Computed values

In experiments on Te (P3221), the highest zone-centre phonon is 140 cm⁻¹ (trigonal, 300 K, Raman scattering). With PBE+rVV10L, we obtain for trigonal Te [P3221] (remark: without LO-TO splitting) a highest zone-center phonon of 126 cm⁻¹.
Calculations on HgCd3S3Se [P3m1, no. 156] with DFT-r2SCAN (remark: without LO-TO splitting) yield a highest zone-center phonon of 287 cm⁻¹.
With vdW-DF-cx, we obtain for Al2NP [R3m, no. 160] (+1.2% biaxial strain parallel to (0001)) (remark: without LO-TO splitting) a highest zone-center phonon of 631 cm⁻¹.
With DFT (LDA), we obtain for B2 TiRu [Pm-3m, no. 221] (at 1.5 GPa) (remark: without LO-TO splitting) a highest zone-center phonon of 237 cm⁻¹.
Calculations on Pb3ZnSe4 [P3m1, no. 156] with PET-OMAD-S (machine-learned potential) (remark: without LO-TO splitting) yield a highest zone-center phonon of 200 cm⁻¹.
Calculations on RuCoAl2 [Fm-3m, no. 225] with DFT-r2SCAN (remark: without LO-TO splitting) yield a highest zone-center phonon of 361 cm⁻¹.
Calculations on Ge5C3 [Pm, no. 6] with PET-MAD-S 1.6 (machine-learned potential) (remark: without LO-TO splitting) yield a highest zone-center phonon of 685 cm⁻¹.
Calculations on Zn2SeTe [P3m1] (+4.5% shear strain between [1-100] and [0001]) with Stillinger-Weber (force field) (remark: without LO-TO splitting) yield a highest zone-center phonon of 315 cm⁻¹.